Cd2SSe in P3m1
functional: PET-OMAD-S (machine-learned potential)
V/N: 26.4 Å3/atom

rock-salt MgS in Fm-3m
functional: DFT (r2SCAN)
V/N: 17.5 Å3/atom
experiment: volume 17.61 Å³/atom (diffraction)

Y2Sc3AlN6 in C2/m
functional: DFT (r2SCAN)
V/N: 12.0 Å3/atom

Mg3ZnS4 in Cm
functional: DFT (r2SCAN)
V/N: 21.8 Å3/atom

ilmenite CoTiO3
functional: DFT-PBEsol
V/N: 9.9 Å3/atom
experiment: volume 10.31 Å³/atom (diffraction)

WSTe in P-3m1
functional: rev-vdW-DF2
V/N: 21.6 Å3/atom

Ti2ZrCN2 in I4/mmm
functional: DFT (r2SCAN)
V/N: 10.8 Å3/atom

KCrAs2S7 in C2
functional: DFT-PBEsol
V/N: 24.7 Å3/atom